{"formula": "HfNa2Te3", "sg": "R-3", "xc": "G₀W₀@r2SCAN (with r2SCAN's spin-orbit coupling added)", "calculated G0W0+SOC direct band gap [eV]": 1.85, "calculated energy difference between the lowest direct and fundamental quasiparticle gaps (G₀W₀ including spin–orbit coupling) [eV]": 0.26}
{"formula": "CuGaPd2", "sg": "I4/mmm", "case": "(101) facet", "xc": "r2SCAN meta-GGA", "specific surface energy [J/m2]": 1.7}
{"formula": "Cs3FTe", "sg": "Pm-3m", "xc": "G₀W₀@r2SCAN", "bandgap calculated with G0W0 [eV]": 4.17}
{"formula": "LuCu3O6", "sg": "C2/m", "xc": "r2SCAN+U+rVV10", "shear elastic modulus [GPa]": 41, "Young's modulus E [GPa]": 108}
{"formula": "Ge4InN7Pb", "sg": "P31c", "case": "(0001) facet", "xc": "r2SCAN meta-GGA", "remark": "may be polar", "specific surface energy [J/m2]": 1.5}
{"formula": "I2TeZr2", "sg": "Cm", "xc": "rev-vdW-DF2", "magnetic moment [μ_B/atom]": 0.0}
{"formula": "AlGaRu", "sg": "P4/nmm", "xc": "r2SCAN meta-GGA", "E_form [eV/atom]": -0.6}
{"formula": "Bi2InS12Y5", "sg": "C2/c", "case": "(11-1) facet", "xc": "r2SCAN meta-GGA", "IP [eV]": 6.0}
{"formula": "AsIn2O8V", "sg": "Amm2", "xc": "r2SCAN meta-GGA", "mean atomic volume [A^3/atom]": 13}
{"formula": "Mg2In3", "sg": "Cmmm", "xc": "r2SCAN+rVV10", "magnetic moment [μ_B/atom]": 0.0}
{"formula": "Bi2Ca4O", "sg": "I-42d", "xc": "HSE06 with spin-orbit coupling", "calculated band gap [eV]": 0.7}
{"formula": "Al3Te6Y", "sg": "P-31c", "case": "(10-10) facet", "xc": "r2SCAN+rVV10", "specific surface energy [J/m2]": 0.4}
{"formula": "Pr6Pt4Sn3", "sg": "I4/mcm", "xc": "r2SCAN meta-GGA", "density ρ [g cm⁻³]": 9.37, "E_compound − E_competing phases [meV atom⁻¹]": 64, "DOS(EF) [per eV per atom]": 0.80}
{"formula": "MgAlAsTe", "sg": "Pca21", "xc": "HSE06 hybrid DFT", "E_form [eV/atom]": -0.8}
{"formula": "Ag2BaS4Sn", "sg": "I222", "case": "elements: metals", "xc": "r2SCAN meta-GGA", "formation energy E_f of the most favorable swap defect between two different elements [eV]": 1.19}
{"formula": "Sc2Mo3O12 (scandium(III) molybdate)", "sg": "P2/c", "xc": "r2SCAN meta-GGA", "density ρ [g cm⁻³]": 4.59, "E_compound − E_competing phases [meV atom⁻¹]": 58, "cohesive energy [eV/atom]": 6.08}
{"formula": "Bi2O12Se3", "sg": "R-3", "xc": "r2SCAN meta-GGA", "E_form [eV/atom]": -0.9}
{"formula": "Ca3Cu3Hf8SrTe6Y2", "sg": "I4/mmm", "case": "compare: mixture", "xc": "PBEsol against the same mixture relaxed again", "E(compound) − E(competing-phase mixture) in PBEsol [meV atom⁻¹]": 31}
{"formula": "Ti3Au4Sn4", "sg": "I-42m", "xc": "r2SCAN meta-GGA", "magnetic moment [μ_B/atom]": 0.0}
{"formula": "Rb2Se3V", "sg": "C2/m", "xc": "r2SCAN+rVV10", "density ρ [g cm⁻³]": 3.85, "E_compound − E_competing phases [meV atom⁻¹]": 12, "cohesive energy [eV/atom]": 3.69}
{"formula": "GeO12Sr4TiV2", "sg": "P4/mmm", "xc": "r2SCAN+U", "magnetic moment [μ_B/atom]": 0.0}
{"formula": "Heusler AlCu2Hf", "sg": "Fm-3m", "case": "(331) facet", "xc": "r2SCAN meta-GGA", "E_vac − EF [eV]": 4.1}
{"formula": "InNi2Sc2", "sg": "P4/mbm", "xc": "r2SCAN meta-GGA", "E_form [eV/atom]": -0.5}
{"formula": "CuAl2O4 (copper(II) aluminate)", "sg": "Imma", "case": "(010) facet", "xc": "r2SCAN+U", "IP [eV]": 6.7}
{"formula": "Mo3S16Se26W6", "sg": "P3", "xc": "HSE06+D3", "magnetic moment [μ_B/atom]": 0.0}
{"formula": "CsFO5Ta2", "sg": "Pna2_1", "xc": "r2SCAN meta-GGA", "compression modulus [GPa]": 100}
{"formula": "BaGeN2", "sg": "Cmce", "xc": "r2SCAN meta-GGA", "E_form [eV/atom]": -0.7}
{"formula": "MgSe (magnesium selenide)", "sg": "P6_3/mmc", "xc": "r2SCAN meta-GGA", "density ρ [g cm⁻³]": 4.20, "E_compound − E_competing phases [meV atom⁻¹]": 16, "cohesive energy [eV/atom]": 3.58, "experiment": "MgSe (phase not stated): cohesive energy 662 kJ/mol (heats of formation); MgSe (rock salt, Fm-3m): density 4.21 g/cm³"}
{"formula": "half-Heusler AsCoTi", "xc": "r2SCAN meta-GGA", "compression modulus [GPa]": 177}
{"formula": "Cl2LaN3Si2", "sg": "R32", "xc": "r2SCAN+U, at the ground state's structure", "estimated depth of the Ce³⁺ 5d level below the conduction band edge [eV]": 0.05}
{"formula": "Cs3Ca2Br2Cl5", "sg": "I4/mmm", "xc": "r2SCAN+rVV10", "mean atomic volume [A^3/atom]": 34}
{"formula": "ClGaMgS3Zn", "sg": "P2_1/m", "xc": "a hybrid's calculation of manganese's light (HSE06 ΔSCF on r2SCAN+U's structure, scaled to measurement)", "Mn²⁺ emission energy [eV]": 1.8}